First-principles data

Formula & Space group & Case & Method & V/N [Å³/atom] & measured \\
\hline
HfV2Si3C6 & P31m & - & MACE-MPA-0 (machine-learned potential) & 11.6 & - \\
Al$_4$BGa$_3$N$_8$ & Pm, no. 6 & - & GGA-PBE & 10.5 & - \\
TaWC & C2/m & - & MACE-MPA-0 (machine-learned potential) & 13.1 & - \\
1T-Cl$_2$Fe & - & initial structure: C2/m & rev-vdW-DF2 & 20.3 & Cl2Fe (R-3m): volume 21.91 Å³/atom (diffraction) \\
CNNbTa & Pmm2, no. 25 & uniaxially strained by +1% along [010] & r²SCAN & 11.2 & - \\
μ-Fe$_6$Ta$_7$ & - & under biaxial strain of +0.8% in the (0001) plane & EAM (force field) & 14.6 & - \\
GaIn$_5$N$_6$ & P3m1, no. 156 & - & GFN1-xTB (tight binding) & 16.6 & - \\
AlIrRuTi & P4mm, no. 99 & uniaxially strained by +2% along [110] & r²SCAN & 14.2 & - \\
Mg4ZnO5 & I4/m & - & GGA-PBEsol & 9.4 & - \\
fluorite HfO$_2$ & - & - & TPSS & 10.8 & volume 11.15 Å³/atom (diffraction) \\
HgZnTe2 & R3m & - & GGA-PBEsol & 31.2 & - \\
BiTaSe4 & Cmmm & - & MACE-MPA-0 (machine-learned potential) & 28.4 & - \\